Calculated properties

We ran DFT (PBEsol) on AlGa3N4 (space group No. 221) and found that its mean atomic volume is 9 A^3/atom.

When LaO8ScTa2 (space group No. 5) is calculated with MACE-MPA-0 (machine-learned potential), the mean atomic volume is 13 A^3/atom.

Experiment gives TlPbI3 (Cmcm) a volume of 40.81 Å³/atom (diffraction). We ran DFT (PBEsol) on TlPbI3 (space group Cmcm) and found that its mean atomic volume is 40 A^3/atom.

We ran SevenNet-l3i5 (machine-learned potential) on MoN2W (space group No. 156) and found that its mean atomic volume is 12 A^3/atom.

When In3Ga2P3As2 (space group Cm) is calculated with DFT (PBE), the mean atomic volume is 25 A^3/atom.

We ran EAM (force field) on L11 PdPt and found that its mean atomic volume is 15 A^3/atom.

We ran DFT (PBEsol) on C3Ta2Ti (space group No. 164) and found that its mean atomic volume is 11 A^3/atom.

When CHf4N3 (space group No. 221) is calculated with PET-OMAD-S (machine-learned potential), the mean atomic volume is 12 A^3/atom.